Simulation summary

Ag2S (Cmcm, orthorhombic), -1.2% equibiaxial strain in (100) by DFT (PBEsol) (remark: doubtful) → mean high-frequency relative permittivity 10.86, n_avg (long-wavelength limit, mean over directions) 3.296; vs measured: unstrained Ag2S (P21/c): refractive index 3.55 (at 589 nm)
NaCl (Fm-3m), on the lattice of NaBr by DFT (PBEsol) → mean high-frequency relative permittivity 2.421, n_avg (long-wavelength limit, mean over directions) 1.556, birefringence (n_e − n_o) 0.000; vs measured: unstrained NaCl (NaCl type, Fm-3m): electronic permittivity 2.3; unstrained NaCl (phase not stated): refractive index 1.544 (single crystal, typical value)
Pb2GaNbO6 (P4/mmm, tetragonal) by DFT (PBEsol) (remark: doubtful) → mean high-frequency relative permittivity 7.263
B2 CsCl, under 1 GPa pressure by DFT (PBEsol) → mean high-frequency relative permittivity 3.072, n_avg (long-wavelength limit, mean over directions) 1.753, birefringence (n_e − n_o) 0.000; vs measured: CsCl (Pm-3m) at ambient pressure: electronic permittivity 2.67 (low temperature), refractive index 1.6418 (at 589 nm)
cinnabar-type HgTe by r2SCAN meta-GGA (remark: doubtful) → mean high-frequency relative permittivity 12.14, n_avg (long-wavelength limit, mean over directions) 3.484; vs measured: HgTe (F-43m): refractive index 3.7; HgTe (phase not stated): electronic permittivity 14 (1.4e+18 carriers per cm³, 296 K, n-type, background value at plasma edge, in 22.4 kG field, infrared magnetoplasma reflection)
Ag4GeCS6 (Cm, monoclinic) by r2SCAN meta-GGA (remark: doubtful) → mean high-frequency relative permittivity 6.740, n_avg (long-wavelength limit, mean over directions) 2.596
BaCd2P2 (P-3m1, trigonal), -0.8% equibiaxial strain in (0001) by DFT (PBE) (remark: doubtful) → mean high-frequency relative permittivity 12.22, n_avg (long-wavelength limit, mean over directions) 3.495
Rb2BaMgP2O8 (P-3m1, trigonal) by DFT (PBEsol) → mean high-frequency relative permittivity 3.003, n_avg (long-wavelength limit, mean over directions) 1.733, birefringence (n_e − n_o) -0.001, frequency of the lowest Γ-point optical mode (negative values denote imaginary frequencies) 13.49 cm-1
2H-CuInO2 (P63/mmc) by DFT (PBE) (remark: doubtful) → mean high-frequency relative permittivity 5.443, n_avg (long-wavelength limit, mean over directions) 2.333
ZnAl2HfO6 (P-3m1, trigonal) by PBE+D3(BJ) (remark: doubtful) → mean high-frequency relative permittivity 4.008, n_avg (long-wavelength limit, mean over directions) 2.002
NaMgAs (P4/nmm), -0.75% biaxial strain in the (001) plane by DFT (PBEsol) (remark: doubtful) → mean high-frequency relative permittivity 8.238
H-LaBO3 (P21/m), +2% uniaxial strain along [001], other dimensions held by DFT (PBE) → mean high-frequency relative permittivity 3.661, n_avg (long-wavelength limit, mean over directions) 1.913; vs measured: unstrained LaBO3 (Pnma): refractive index 1.8 (powder, at 589 nm, least principal value, grain immersion in white light)
w-AlN by PBE+D3 → mean high-frequency relative permittivity 4.554, n_avg (long-wavelength limit, mean over directions) 2.134, birefringence (n_e − n_o) 0.051; vs measured: electronic permittivity 4.6, refractive index 2.15 (infrared)
cubic AlP, under 6 GPa pressure by RPBE+D3 → mean high-frequency relative permittivity 7.924, n_avg (long-wavelength limit, mean over directions) 2.815, birefringence (n_e − n_o) 0.000; vs measured: AlP (F-43m) at ambient pressure: electronic permittivity 7.54; AlP (zincblende, F-43m) at ambient pressure: refractive index 3 (at 500 nm)
rock-salt RbBr (Fm-3m) by DFT (PBEsol) → mean high-frequency relative permittivity 2.587, n_avg (long-wavelength limit, mean over directions) 1.608, birefringence (n_e − n_o) 0.000; vs measured: electronic permittivity 2.34 (298 K), refractive index 1.553 (powder, at 589 nm, grain immersion in white light)
CsRbZrCl6 (F-43m, cubic) by DFT (PBE) → mean high-frequency relative permittivity 2.776, n_avg (long-wavelength limit, mean over directions) 1.666, birefringence (n_e − n_o) 0.000, frequency of the lowest Γ-point optical mode (negative values denote imaginary frequencies) 11.70 cm-1
Ag2ClBr (R-3m, rhombohedral), (0001) biaxial strain, ε_∥ = +3%, ε_⊥ = 0 by DFT (PBE) (remark: doubtful) → mean high-frequency relative permittivity 5.258
InAlPAs (Pmm2), +3% shear strain between [100] and [001] by DFT (PBEsol) (remark: doubtful) → mean high-frequency relative permittivity 10.70, n_avg (long-wavelength limit, mean over directions) 3.271
SnPtS4 (C2/m, monoclinic), (001) biaxial strain, ε_∥ = +3%, ε_⊥ = 0 by PBE+D3(BJ) (remark: doubtful) → mean high-frequency relative permittivity 10.31, n_avg (long-wavelength limit, mean over directions) 3.211
Ca2ZnN2 (I4/mmm, tetragonal), +0.8% equibiaxial strain in (001) by DFT (PBEsol) (remark: doubtful) → mean high-frequency relative permittivity 6.421, n_avg (long-wavelength limit, mean over directions) 2.534
BaTiO3 (Amm2), at 10 GPa by DFT-LDA → mean high-frequency relative permittivity 6.721, n_avg (long-wavelength limit, mean over directions) 2.593; vs measured: BaTiO3 (P4mm) at ambient pressure: electronic permittivity 5.8 (square of refractive index); BaTiO3 (orthorhombic, Amm2) at ambient pressure: refractive index 2.395 (at 589 nm, least principal value)
anatase-type ZrO2 (I41/amd, tetragonal) by DFT (PBE) → mean high-frequency relative permittivity 4.423, n_avg (long-wavelength limit, mean over directions) 2.103, birefringence (n_e − n_o) -0.048; vs measured: ZrO2 (phase not stated): electronic permittivity 4.8 (refractive index squared), refractive index 2.2 (mean index), size of the birefringence 0.07
Mg3PCl3 (Pm-3m, cubic) by DFT (PBE) → mean high-frequency relative permittivity 4.535, n_avg (long-wavelength limit, mean over directions) 2.130, birefringence (n_e − n_o) 0.000
TiSnO4 (Cmmm, orthorhombic), at the lattice parameters of GeSnO4 by DFT (PBEsol) → mean high-frequency relative permittivity 5.660, n_avg (long-wavelength limit, mean over directions) 2.379